Computed values

* Fe₂Te (iron telluride) (P3̄m1): r2SCAN+rVV10 total spin magnetization with SOC 5.71 μB per formula unit
* Ge, substitutional silicon atom next to a substitutional antimony atom: HSE06 binding energy for Sb_Ge• + Si_Ge× -> (Sb_Ge–Si_Ge)• (positive = bound) -0.01 eV
* 2H-BaNiO3 (P63/mmc), Ba vacancy: r2SCAN with HSE06 band edges (2+/2-) level relative to the valence band maximum 0.73 eV, (2+/2-) level's depth below the conduction band minimum 2.52 eV
* HgSb₂F₁₂ (P1̄): r2SCAN+rVV10 theoretical monolayer band gap 3.93 eV, theoretical minimum direct band gap of the monolayer 3.94 eV, theoretical single-layer band gap including spin-orbit interaction 3.81 eV
* Gd₅Y₁₁O₂₄ (gadolinium yttrium oxide) (P1), (3̄11) surface, terminated by 3 O over 3 O, 3 O, 3 O and Gd₂Y₄, from the bulk band edges: HSE06 electron affinity 1.28 eV
* zircon-type HfSiO₄, yttrium atom occupying a hafnium lattice site next to a nitrogen atom occupying an oxygen lattice site: HSE06 metastable (3+/2+) level relative to the valence band maximum 1.45 eV, metastable (3+/2+) level's depth below the conduction band minimum 5.80 eV
* In3AlSb4 (P-43m), (100) surface, ending in half a plane of In over 2 Sb, from the bulk band edges: r2SCAN+rVV10 electron affinity 3.99 eV
* Sr-Zn-Bi compound SrZnBi₂ (I4/mmm), (103) surface, terminated by half a layer of Bi over Sr: r2SCAN+rVV10 scalar surface stress ½ Tr f (positive if tensile) 0.4 N/m
* double perovskite La₂ZnIrO₆, (113̄) surface, terminated by O over 3 O, from the bulk band edges: HSE06 IP 5.21 eV
* beta-NaFeO2-type ZnGeN₂, vacant zinc site: r2SCAN with HSE06 band edges 0–0 transition energy for electron capture starting from charge state -1 1.80 eV, structural relaxation energy after a defect of charge -1 captures an electron 0.53 eV, average phonon energy for electron capture in charge state -1 60 meV, lower bound on the Huang–Rhys factor S for electron capture in charge state -1 8.8, classical ΔEb for nonradiative electron capture at charge -1 0.77 eV, photoluminescence peak energy for radiative recombination of a conduction-band electron with the defect in charge state -1 1.27 eV
* Y3Cu4Sn4 (Immm), (011) surface, ending in YCu over Sn: r2SCAN displacement of surface copper atoms away from the middle of the slab -0.75 Å, displacement of surface yttrium atoms away from the middle of the slab -0.25 Å
* zinc-blende CdTe (F-43m), Ag on Cd's site next to As on Te's site: r2SCAN (remark: the host may rearrange around Ag_Cd–As_Te(0)) (2+/0) level relative to the valence band maximum -0.10 eV, (0/-) level relative to the valence band maximum 0.16 eV
* Mg2C3 (C2/m), (010) surface, ending in Mg2C3 over Mg2C3, from the bulk band edges: HSE06 electron affinity 2.19 eV
* orthorhombic MgGeN₂: r2SCAN theoretical band gap 3.35 eV; vs observed: MgGeN2 (Pna21): band gap = 4.28 eV (film, optical transmittance)
* ordered In₀.₇₅Al₀.₂₅N (Cm), self-localized hole: r2SCAN (remark: no self-trapped carrier was found) trapping energy 0.00 eV
* Ti(SeO3)2 (P21/c), N on O's site, site 4e at 0.26 0.16 0.17: r2SCAN with HSE06 band edges (remark: further charges may be stable) FWHM at 300 K of the luminescence from electron capture by a centre of charge 0 0.69 eV